compound; symmetry; theory; result; experimental value
RuCu2Zn5; I4/mmm; DFT (r2SCAN); "electric field gradient Vzz at Ru 1.09 ×10²¹ V/m²; EFG asymmetry (Ru) 0.00; Ru quadrupolar coupling constant CQ (absolute value) 12.2 MHz; highest pure quadrupole resonance frequency of ruthenium 3.65 MHz; electric field gradient Vzz at Cu 1.34 ×10²¹ V/m²; EFG asymmetry (Cu) 0.00"; -
Y2ScAg2; P4/mbm; DFT (r2SCAN); "electric field gradient Vzz at Y 1.79 ×10²¹ V/m²; EFG asymmetry (Y) 0.74; electric field gradient Vzz at Sc 1.24 ×10²¹ V/m²; EFG asymmetry (Sc) 0.00; Sc quadrupolar coupling constant CQ (absolute value) 6.60 MHz; highest pure quadrupole resonance frequency of scandium 1.42 MHz"; -
Zr2Pd9In; P4/mmm; DFT (r2SCAN); "electric field gradient Vzz at In 0.78 ×10²¹ V/m²; EFG asymmetry (In) 0.00; In quadrupolar coupling constant CQ (absolute value) 14.6 MHz; highest pure quadrupole resonance frequency of indium 2.44 MHz"; -
Li2AcPO; Cmcm; DFT (r2SCAN); "electric field gradient Vzz at Li -0.123 ×10²¹ V/m²; EFG asymmetry (Li) 0.21; Li quadrupolar coupling constant CQ (absolute value) 0.119 MHz; highest pure quadrupole resonance frequency of lithium 0.060 MHz; electric field gradient Vzz at Ac 30.0 ×10²¹ V/m²; EFG asymmetry (Ac) 0.42"; -
Ba3In2Ge3; Cmcm; DFT (r2SCAN); "electric field gradient Vzz at In 3.98 ×10²¹ V/m²; EFG asymmetry (In) 0.32; In quadrupolar coupling constant CQ (absolute value) 74.3 MHz; highest pure quadrupole resonance frequency of indium 12.3 MHz"; -
Gd2Ti4O11; C2/c; DFT (r2SCAN); "electric field gradient Vzz at Gd -8.11 ×10²¹ V/m²; EFG asymmetry (Gd) 0.89; Gd quadrupolar coupling constant CQ (absolute value) 249 MHz; highest pure quadrupole resonance frequency of gadolinium 140 MHz"; -
MgCo6Ga5; Immm; DFT (r2SCAN); "electric field gradient Vzz at Mg -0.08 ×10²¹ V/m²; EFG asymmetry (Mg) 0.16; Mg quadrupolar coupling constant CQ (absolute value) 0.391 MHz; highest pure quadrupole resonance frequency of magnesium 0.117 MHz"; -
LaTiNbO6; P-31c; DFT (r2SCAN); "electric field gradient Vzz at O -0.99 ×10²¹ V/m²; EFG asymmetry (O) 0.88; O quadrupolar coupling constant CQ (absolute value) 0.611 MHz; highest pure quadrupole resonance frequency of oxygen 0.165 MHz"; -
La10MgTi7O30; P3; DFT (r2SCAN); "electric field gradient Vzz at Mg 0.29 ×10²¹ V/m²; EFG asymmetry (Mg) 0.00; Mg quadrupolar coupling constant CQ (absolute value) 1.41 MHz; highest pure quadrupole resonance frequency of magnesium 0.423 MHz"; -
Nb2SiTe4; P21/c; r2SCAN+rVV10; "electric field gradient Vzz at Si -7.13 ×10²¹ V/m²; EFG asymmetry (Si) 0.57"; -
Sr2CdO2I2; P21/c; r2SCAN+rVV10; "electric field gradient Vzz at O 7.69 ×10²¹ V/m²; EFG asymmetry (O) 0.07; O quadrupolar coupling constant CQ (absolute value) 4.76 MHz; highest pure quadrupole resonance frequency of oxygen 1.43 MHz; electric field gradient Vzz at I -9.40 ×10²¹ V/m²; EFG asymmetry (I) 0.80"; -
Zr4RhAg; P4/mmm; DFT (r2SCAN); "electric field gradient Vzz at Rh -4.24 ×10²¹ V/m²; EFG asymmetry (Rh) 0.00; electric field gradient Vzz at Ag -5.67 ×10²¹ V/m²; EFG asymmetry (Ag) 0.00"; -
K2ZnCr2O8·2H2O; C2/c; DFT (r2SCAN); "electric field gradient Vzz at K -1.68 ×10²¹ V/m²; EFG asymmetry (K) 0.82; K quadrupolar coupling constant CQ (absolute value) 2.45 MHz; highest pure quadrupole resonance frequency of potassium 1.35 MHz; electric field gradient Vzz at Zn -0.94 ×10²¹ V/m²; EFG asymmetry (Zn) 0.59"; -
Au7Zn; Fm-3m; DFT (r2SCAN); electric field gradient Vzz at Zn 0.00 ×10²¹ V/m²; -
SrNiCuSi2; I-4m2; DFT (r2SCAN); "electric field gradient Vzz at Si 2.99 ×10²¹ V/m²; EFG asymmetry (Si) 0.31"; -
YBi3Ru4O14; R-3m; DFT (r2SCAN); "electric field gradient Vzz at Y -16.5 ×10²¹ V/m²; EFG asymmetry (Y) 0.15; electric field gradient Vzz at Bi -10.1 ×10²¹ V/m²; EFG asymmetry (Bi) 0.71; Bi quadrupolar coupling constant CQ (absolute value) 104 MHz; highest pure quadrupole resonance frequency of bismuth 16.5 MHz"; -
Ba2Cu3RhF12; R-3m; r2SCAN+U; "electric field gradient Vzz at Ba -3.36 ×10²¹ V/m²; EFG asymmetry (Ba) 0.00; Ba quadrupolar coupling constant CQ (absolute value) 19.2 MHz; highest pure quadrupole resonance frequency of barium 9.59 MHz; electric field gradient Vzz at Cu 1.56 ×10²¹ V/m²; EFG asymmetry (Cu) 0.78"; -
Ba4AcIr3O12; C2/m; DFT (r2SCAN); "electric field gradient Vzz at Ac -33.3 ×10²¹ V/m²; EFG asymmetry (Ac) 0.25"; -
Hf3Ni2Si3; Cmcm; DFT (r2SCAN); "electric field gradient Vzz at Ni 1.61 ×10²¹ V/m²; EFG asymmetry (Ni) 0.08; Ni quadrupolar coupling constant CQ (absolute value) 6.29 MHz; highest pure quadrupole resonance frequency of nickel 3.15 MHz"; -
Rb3Sn4Br12; Im-3; r2SCAN+rVV10; "electric field gradient Vzz at Br 30.3 ×10²¹ V/m²; EFG asymmetry (Br) 0.11; Br quadrupolar coupling constant CQ (absolute value) 226 MHz; highest pure quadrupole resonance frequency of bromine 113 MHz"; -
Mg2TlIn; R-3m; DFT (r2SCAN); "electric field gradient Vzz at Mg -0.41 ×10²¹ V/m²; EFG asymmetry (Mg) 0.00; Mg quadrupolar coupling constant CQ (absolute value) 1.96 MHz; highest pure quadrupole resonance frequency of magnesium 0.587 MHz; electric field gradient Vzz at Tl -36.9 ×10²¹ V/m²; EFG asymmetry (Tl) 0.00"; -
Cs5IF4; C2/m; r2SCAN+rVV10; "electric field gradient Vzz at I -10.7 ×10²¹ V/m²; EFG asymmetry (I) 0.45; I quadrupolar coupling constant CQ (absolute value) 178 MHz; highest pure quadrupole resonance frequency of iodine 51.4 MHz"; -
VMn2B4; Immm; DFT (r2SCAN); "electric field gradient Vzz at V 1.65 ×10²¹ V/m²; EFG asymmetry (V) 0.08; V quadrupolar coupling constant CQ (absolute value) 2.08 MHz; highest pure quadrupole resonance frequency of vanadium 0.445 MHz; electric field gradient Vzz at Mn -0.93 ×10²¹ V/m²; EFG asymmetry (Mn) 0.55"; -
YbTcRhSi2; I-4m2; DFT (r2SCAN); "electric field gradient Vzz at Si -2.86 ×10²¹ V/m²; EFG asymmetry (Si) 0.68"; -
Zr2Ta; C2/m; DFT (r2SCAN); "electric field gradient Vzz at Ta 9.01 ×10²¹ V/m²; EFG asymmetry (Ta) 0.35; Ta quadrupolar coupling constant CQ (absolute value) 690 MHz; highest pure quadrupole resonance frequency of tantalum 146 MHz"; -
BaTiO3; C2/m; DFT (r2SCAN); "electric field gradient Vzz at Ba 10.1 ×10²¹ V/m²; EFG asymmetry (Ba) 0.21; Ba quadrupolar coupling constant CQ (absolute value) 57.5 MHz; highest pure quadrupole resonance frequency of barium 29.0 MHz; electric field gradient Vzz at Ti -5.60 ×10²¹ V/m²; EFG asymmetry (Ti) 0.07"; BaTiO3 (P4mm): quadrupole coupling 2.8 MHz (for Ba, for ¹³⁷Ba, at room temperature)
Pt6GaAl; P4/mmm; DFT (r2SCAN); "electric field gradient Vzz at Ga 0.50 ×10²¹ V/m²; EFG asymmetry (Ga) 0.00; Ga quadrupolar coupling constant CQ (absolute value) 2.07 MHz; highest pure quadrupole resonance frequency of gallium 1.03 MHz; electric field gradient Vzz at Al -0.14 ×10²¹ V/m²; EFG asymmetry (Al) 0.00"; -
Yb2(C2O4)(HPO3)2·4H2O; P-1; DFT (r2SCAN); "electric field gradient Vzz at C 3.88 ×10²¹ V/m²; EFG asymmetry (C) 0.33; electric field gradient Vzz at P 2.49 ×10²¹ V/m²; EFG asymmetry (P) 0.95"; -
YTiAsO; P4/nmm; DFT (r2SCAN); "electric field gradient Vzz at Y 6.28 ×10²¹ V/m²; EFG asymmetry (Y) 0.00; electric field gradient Vzz at Ti 5.23 ×10²¹ V/m²; EFG asymmetry (Ti) 0.00; Ti quadrupolar coupling constant CQ (absolute value) 31.2 MHz; highest pure quadrupole resonance frequency of titanium 6.69 MHz"; -
HfZrRh; I4mm; DFT (r2SCAN); "electric field gradient Vzz at Hf 7.85 ×10²¹ V/m²; EFG asymmetry (Hf) 0.00; Hf quadrupolar coupling constant CQ (absolute value) 640 MHz; highest pure quadrupole resonance frequency of hafnium 137 MHz; electric field gradient Vzz at Zr 2.68 ×10²¹ V/m²; EFG asymmetry (Zr) 0.00"; -
Sc2CoZnC; P4/mmm; DFT (r2SCAN); "electric field gradient Vzz at Sc -7.20 ×10²¹ V/m²; EFG asymmetry (Sc) 0.38; Sc quadrupolar coupling constant CQ (absolute value) 38.3 MHz; highest pure quadrupole resonance frequency of scandium 8.09 MHz; electric field gradient Vzz at Co -7.01 ×10²¹ V/m²; EFG asymmetry (Co) 0.00"; -
Ca7SnGe2N2; Cmmm; DFT (r2SCAN); "electric field gradient Vzz at N 0.62 ×10²¹ V/m²; EFG asymmetry (N) 0.12; N quadrupolar coupling constant CQ (absolute value) 0.304 MHz; highest pure quadrupole resonance frequency of nitrogen 0.237 MHz"; -